Simulation summary

MACE-MPA-0 (machine-learned potential) gives NbCo₃ (Pm3̄m) (with the lattice vectors of NbRu₃) a longitudinal wave velocity of the polycrystalline aggregate of 3.876 km/s, a polycrystalline transverse sound velocity of 2.357 km/s and a θD from elastic constants of 313.9 K.

GFN1-xTB (tight binding) gives body-centered cubic wolfram a longitudinal wave velocity of the polycrystalline aggregate of 5.131 km/s, a polycrystalline transverse sound velocity of 2.799 km/s and a θD from elastic constants of 360.8 K. Experimentally, it has a longitudinal speed of sound of 5.22 km/s (ultrasonic), a transverse speed of sound of 2.89 km/s (polycrystal, 295 K) and a Debye temperature of 315 K (bcc, calorimetric).

SevenNet-l3i5 (machine-learned potential) predicts that L12 TiZn₃ (Pm3̄m) has a longitudinal wave velocity of the polycrystalline aggregate of 4.720 km/s, a polycrystalline transverse sound velocity of 2.330 km/s and a θD from elastic constants of 314.9 K.

SevenNet-0 (machine-learned potential) gives PtIn₄ (Im3̄m) a longitudinal wave velocity of the polycrystalline aggregate of 3.065 km/s, a polycrystalline transverse sound velocity of 0.984 km/s and a θD from elastic constants of 113.0 K.

DFT-PBEsol gives CsSnF3 (Pm-3m) a longitudinal wave velocity of the polycrystalline aggregate of 3.827 km/s, a polycrystalline transverse sound velocity of 1.908 km/s and a θD from elastic constants of 231.4 K.

DFT-PBE gives wurtzite gallium(III) arsenide a longitudinal wave velocity of the polycrystalline aggregate of 4.717 km/s, a polycrystalline transverse sound velocity of 2.801 km/s and a θD from elastic constants of 321.4 K. Experiment gives GaAs (F-43m) a longitudinal speed of sound of 5.24 km/s, a transverse speed of sound of 3.35 km/s (300 K) and a Debye temperature of 345 K (calorimetric, low-temperature T^3 limit of the heat capacity).

SevenNet-0 (machine-learned potential) gives BaLaZr₂O₆ (Fm3̄m) a longitudinal wave velocity of the polycrystalline aggregate of 6.094 km/s, a polycrystalline transverse sound velocity of 3.145 km/s and a θD from elastic constants of 424.4 K.

optB88-vdW predicts that rock salt zinc(II) sulfide has a longitudinal wave velocity of the polycrystalline aggregate of 5.595 km/s, a polycrystalline transverse sound velocity of 3.123 km/s and a θD from elastic constants of 404.4 K. Experimentally, ZnS (F-43m) has a transverse speed of sound of 2.78 km/s (from the shear modulus and density). Experimentally, ZnS (phase not stated) has a Debye temperature of 315 K (calorimetric, low-temperature limit). Experimentally, ZnS (sphalerite, F-43m) has a longitudinal speed of sound of 5.38 km/s.

DFT-r2SCAN predicts that strontium disilicide (SrSi₂) (P4₃32) has a longitudinal wave velocity of the polycrystalline aggregate of 5.681 km/s, a polycrystalline transverse sound velocity of 3.209 km/s and a θD from elastic constants of 371.9 K. Measurements on SrSi2 (P4332) find a Debye temperature of 380 K (polycrystal, from elastic constants, quoted from Hashimoto et al.).

PET-OMat-S (machine-learned potential) gives fluorite-type cobalt disilicide (Fm3̄m) a longitudinal wave velocity of the polycrystalline aggregate of 7.572 km/s, a polycrystalline transverse sound velocity of 4.015 km/s and a θD from elastic constants of 570.9 K. In the lab, it shows a Debye temperature of 520 K (calorimetric, low-temperature specific heat).

PET-OMat-S (machine-learned potential) predicts that Pt₇Li (Fm3̄m) has a longitudinal wave velocity of the polycrystalline aggregate of 3.997 km/s, a polycrystalline transverse sound velocity of 1.926 km/s and a θD from elastic constants of 260.7 K.

SevenNet-0 (machine-learned potential) gives NbWMo₂ (Fm3̄m) a longitudinal wave velocity of the polycrystalline aggregate of 5.135 km/s, a polycrystalline transverse sound velocity of 1.855 km/s and a θD from elastic constants of 246.5 K.

Stillinger-Weber (force field) gives mercuric telluride (HgTe) (F4̄3m) a longitudinal wave velocity of the polycrystalline aggregate of 2.759 km/s, a polycrystalline transverse sound velocity of 1.336 km/s and a θD from elastic constants of 138.3 K. Measurements on it find a longitudinal speed of sound of 2.76 km/s (298 K) and a Debye temperature of 143 K (zincblende, T → 0 limit, from elastic constants, ultrasonic pulse superposition).

DFT-PBEsol predicts that InGaAlP3 (Cm) has a longitudinal wave velocity of the polycrystalline aggregate of 5.928 km/s, a polycrystalline transverse sound velocity of 3.319 km/s and a θD from elastic constants of 393.6 K.

SevenNet-l3i5 (machine-learned potential) predicts that LaB6 (Pm-3m) has a longitudinal wave velocity of the polycrystalline aggregate of 7.836 km/s, a polycrystalline transverse sound velocity of 4.237 km/s and a θD from elastic constants of 648.1 K. Measurements on LaB6 (Pm-3m) find a Debye temperature of 438 K (calorimetric).

PET-OMAD-S (machine-learned potential) gives B20 cobalt monosilicide a longitudinal wave velocity of the polycrystalline aggregate of 7.503 km/s, a polycrystalline transverse sound velocity of 4.183 km/s and a θD from elastic constants of 632.5 K. In experiments on it, the Debye temperature is 625 K (B20, from elastic constants).

SevenNet-0 (machine-learned potential) gives YAl3 (Pm-3m) (on the lattice of YPt3) a longitudinal wave velocity of the polycrystalline aggregate of 6.877 km/s, a polycrystalline transverse sound velocity of 3.611 km/s and a θD from elastic constants of 462.2 K.

MACE-MPA-0 (machine-learned potential) predicts that V₆CuNi (Pm3̄) has a longitudinal wave velocity of the polycrystalline aggregate of 5.495 km/s, a polycrystalline transverse sound velocity of 2.851 km/s and a θD from elastic constants of 406.3 K.

DFT-PBE predicts that antiperovskite Sc₃BIn (remark: doubtful: differences from other cells or methods may come from unequal k-meshes, smearings or other settings) has a longitudinal wave velocity of the polycrystalline aggregate of 5.996 km/s, a polycrystalline transverse sound velocity of 3.607 km/s and a θD from elastic constants of 433.0 K.

PET-OMAD-S (machine-learned potential) gives AgMo3 (Pm-3m) a longitudinal wave velocity of the polycrystalline aggregate of 5.623 km/s, a polycrystalline transverse sound velocity of 2.740 km/s and a θD from elastic constants of 368.6 K.

DFT (LDA) predicts that RuGe (Pm3̄m) has a longitudinal wave velocity of the polycrystalline aggregate of 5.776 km/s, a polycrystalline transverse sound velocity of 2.782 km/s and a θD from elastic constants of 393.8 K.

PET-OMat-S (machine-learned potential) gives lead(II) selenide (PbSe) (Fm3̄m) (with the lattice vectors of PbS) a longitudinal wave velocity of the polycrystalline aggregate of 3.349 km/s, a polycrystalline transverse sound velocity of 1.653 km/s and a θD from elastic constants of 184.1 K. In experiments on unstrained PbSe (Fm-3m), the Debye temperature is 156 K (0 K). In experiments on unstrained PbSe (NaCl type, Fm-3m), the longitudinal speed of sound is 3220 m/s and the transverse speed of sound is 1760 m/s.

EAM (force field) predicts that B2 TaMo has a longitudinal wave velocity of the polycrystalline aggregate of 4.923 km/s, a polycrystalline transverse sound velocity of 2.511 km/s and a θD from elastic constants of 327.6 K.

DFT-PBEsol predicts that paraelectric hexagonal YGaO₃ has a longitudinal wave velocity of the polycrystalline aggregate of 6.987 km/s, a polycrystalline transverse sound velocity of 3.632 km/s and a θD from elastic constants of 524.5 K.